Simulation summary

PET-OMAD-S (machine-learned potential) run on AlTi4Mo5 (P4/mmm) finished: wavenumber of the lowest-lying optical phonon at the Brillouin zone centre (negative if imaginary) = 37.66 cm-1
PBEsol run on NiTa2Ge2 (C2/m) finished: mean atomic volume = 14.8 Å³ per atom
PBEsol run on Fe₃Pd (#10) finished: mean atomic volume = 12.4 Å³ per atom [observed: Fe3Pd (Pm-3m): volume = 13.91 Å³/atom (diffraction)]
r²SCAN+SOC run on IrCoZn2 (P4/mmm) finished: net spin moment = 0.35 μB/atom
PBEsol run on Mo₄CrMn₃ (#123), +1% equibiaxial strain in (001) finished: DOS within ~0.2 eV of E_F = 1.321 states/eV per atom, highest spin moment of any atom = 0.000 μ_B, energy relative to the unstrained structure = 3.152 meV atom⁻¹, direction-averaged in-plane stress σ_ip (positive for tension) = 3.724 GPa
PBEsol run on Mg₂Ta₂O₇ (#12), in the Mg₂V₂O₇ lattice finished: average nearest-neighbor distance ⟨d_NN⟩ = 1.858 angstrom, avg. NN distance at the Ta site (4 neighbors) = 1.844 angstrom
N12-SX run on BaMgAg₂As₂O₈ (#147) finished: calculated energy gap = 3.49 eV
TASK run on CdSe (#166) finished: CBM effective mass = 0.17 m_e [observed: CdSe (phase not stated): electron mass = 0.13 m_e (4 K)]
r²SCAN+D3(BJ) run on ZnAl₂Se₄ (#166) finished: hole effective mass (harmonic mean over directions) = 0.685 m_e
WC run on cubic TiS₂, [001] axis strained uniaxially by -0.8% finished: mean atomic volume = 18.5 Å³ per atom [observed: unstrained TiS2 (C2/m): volume = 39.12 Å³/atom (diffraction)]
r²SCAN run on ScO₂ (#225) finished: mean atomic volume = 10.8 Å³ per atom
PBEsol run on MgCd2Zn3S6 (P3m1), P3m1 order with 21% unlike pairs finished: CBM effective mass = 0.16 m_e